DFT results

According to GGA-PBEsol, a Ge_Ga center in Ga2 In1 O6 Sc1 [P-3m1] (substitution level 1/6) has a cell parameter a of 3.330 Å, a c lattice constant of 11.87 Å, an average nearest-neighbor distance at the 5-coordinate dopant site of 1.874 Å and a relative change in mean atomic volume of 1.014 %.
According to PBE+D3(BJ), NbWMo2S8 [P3m1] has a cell parameter a of 3.186 Å and a c lattice constant of 24.00 Å.
At the DFT-LDA level, a B_Si center in ordered Ge0.875Si0.125 [R3] (substitution level 1/4) shows a cell parameter a of 9.555 Å, a c lattice constant of 5.907 Å, an average nearest-neighbor distance at the 4-coordinate dopant site of 2.109 Å and a relative change in mean atomic volume of -2.785 %.
According to rVV10, Pb1 Se2 Sn1 Te1 [R3m] has a cell parameter a of 4.214 Å, a c lattice constant of 29.54 Å, a ρ of 6.705 g/cm3, an average distance from each atom to its closest neighbor of 2.914 Å and a mean interlayer distance of 9.847 Å.
At the PBE+D3(BJ) level, Bi3SbTe6 [Pm] shows a cell parameter a of 7.547 Å, a lattice constant b of 4.345 Å, a c lattice constant of 10.52 Å, a ρ of 7.491 g/cm3, an average distance from each atom to its closest neighbor of 3.061 Å and a conventional-cell β of 103.4 deg.
According to GGA-PBE, Li1 N3 Si2 [Cmc21] has a cell parameter a of 9.266 Å, a lattice constant b of 5.324 Å and a c lattice constant of 4.812 Å. Experimentally, it has a = 9.213, b = 5.298, c = 4.78 Å (293 K, powder XRD, on the paper's own axes).
At the GGA-PBEsol level, an In_Ga center (next to 4 As) in Al2 As2 Ga3 P3 [Cm] (substitution level 1/9) shows a cell parameter a of 6.816 Å, a lattice constant b of 3.935 Å, a c lattice constant of 16.23 Å, an average nearest-neighbor distance at the 4-coordinate dopant site of 2.570 Å and a relative change in mean atomic volume of 1.551 %.
At the GGA-PBEsol level, Ce1 Fe2 La1 Si2 [P4mm] shows a cell parameter a of 4.029 Å and a c lattice constant of 6.834 Å.
According to GGA-PBE, Mg1 O2 Pb1 [P4/nmm] has a cell parameter a of 3.209 Å, a c lattice constant of 11.94 Å, a ρ of 7.118 g/cm3, an average distance from each atom to its closest neighbor of 2.195 Å and a shortest interatomic distance d_min of 2.047 Å.
At the r²SCAN level, bismuth ruthenate (Bi2Ru2O7) [I41/amd] shows a cell parameter a of 7.279 Å and a c lattice constant of 10.29 Å.
According to GGA-PBE, Pb substituting for In (site 5 of 5) in In5AlP4As2 [Cm] (1 in 15) has a cell parameter a of 15.67 Å, a lattice constant b of 4.226 Å, a c lattice constant of 10.07 Å, an average nearest-neighbor distance at the 4-coordinate dopant site of 2.746 Å and a relative change in mean atomic volume of 1.503 %.
According to GGA-PBEsol, marcasite iron ditelluride has a cell parameter a of 5.164 Å, a lattice constant b of 6.156 Å, a c lattice constant of 3.834 Å, a ρ of 8.476 g/cm3, an average distance from each atom to its closest neighbor of 2.514 Å and a shortest interatomic distance d_min of 2.514 Å. Experimentally, it has a = 5.26 Å (ε, oP6, on the paper's own axes) and a density of 8.094 g/cm³ (frohbergite, X-ray).
According to GGA-PBE, Co1 Fe3 Ni2 [C2/m] has a cell parameter a of 7.842 Å, a lattice constant b of 3.612 Å, a c lattice constant of 5.004 Å, a ρ of 8.415 g/cm3, an average distance from each atom to its closest neighbor of 2.495 Å and a conventional-cell β of 106.8 deg.
At the GGA-PBEsol level, a Rb_Cs center in Br3 Cs1 I3 K1 S1 [R3m] (substitution level 1/4) shows a cell parameter a of 7.624 Å, a c lattice constant of 18.74 Å, an average nearest-neighbor distance at the 12-coordinate dopant site of 3.786 Å and a relative change in mean atomic volume of -0.779 %.
According to GGA-PBE, GeSi5N8 [I-4] has a cell parameter a of 6.558 Å and a c lattice constant of 6.605 Å.
According to r²SCAN, a P_N center in N2 Ta1 W1 [P-6m2] (substitution level 1/18) has a cell parameter a of 2.932 Å, a c lattice constant of 5.808 Å, an average nearest-neighbor distance at the 6-coordinate dopant site of 2.353 Å and a relative change in mean atomic volume of 2.767 %.
At the GGA-PBEsol level, Cd1 Mg1 O3 Zn1 [Cm] shows a cell parameter a of 17.52 Å, a lattice constant b of 3.340 Å, a c lattice constant of 5.432 Å, a ρ of 5.226 g/cm3, an average distance from each atom to its closest neighbor of 2.002 Å and a conventional-cell β of 90.59 deg.
At the GGA-PBEsol level, Cu1 La1 Si1 [P63/mmc] shows a cell parameter a of 4.194 Å and a c lattice constant of 8.163 Å. Experiment gives it a = 4.265, c = 8.154 Å (diffraction).
At the DFT-LDA level, a Zn_Ga center in As1 Ga1 In1 Sb1 [R3m] (with 25% zinc and +1.5% equibiaxial strain parallel to (0001) in the ordered crystal's frame) shows a cell parameter a of 4.332 Å, a c lattice constant of 20.97 Å, an average nearest-neighbor distance at the 4-coordinate dopant site of 2.557 Å and a relative change in mean atomic volume of 0.035 %.
According to GGA-PBE, a B_C center (site 1 of 6) in C6 Si5 Sn1 [P3m1] (substitution level 1/18) has a cell parameter a of 3.184 Å, a c lattice constant of 15.79 Å, an average nearest-neighbor distance at the 4-coordinate dopant site of 1.972 Å and a relative change in mean atomic volume of 1.184 %.
According to GGA-PBE, ordered Si1.5Ge0.5C [I-4m2] has a cell parameter a of 3.282 Å, a c lattice constant of 14.92 Å, a ρ of 3.739 g/cm3, an average distance from each atom to its closest neighbor of 2.002 Å and a shortest interatomic distance d_min of 1.933 Å.
At the GGA-PBE level, a Co_Fe center in Fe1 Ni1 Si4 [R-3m] (substitution level 1/4) shows a cell parameter a of 3.808 Å, a c lattice constant of 18.71 Å, an average nearest-neighbor distance at the 8-coordinate dopant site of 2.320 Å and a relative change in mean atomic volume of -0.169 %.
At the r²SCAN level, a Ge_In center (site 2 of 2) in Al1 As4 Ga1 In2 [R3m] (dopant: Ge, 12.5%) shows a cell parameter a of 4.162 Å, a c lattice constant of 40.74 Å, an average nearest-neighbor distance at the 4-coordinate dopant site of 2.508 Å and a relative change in mean atomic volume of -0.434 %.
According to GGA-PBE, S1 Te2 Zn3 [Cm] has a cell parameter a of 7.268 Å, a lattice constant b of 12.60 Å, a c lattice constant of 7.267 Å, a ρ of 5.114 g/cm3, an average distance from each atom to its closest neighbor of 2.487 Å and a conventional-cell β of 109.3 deg.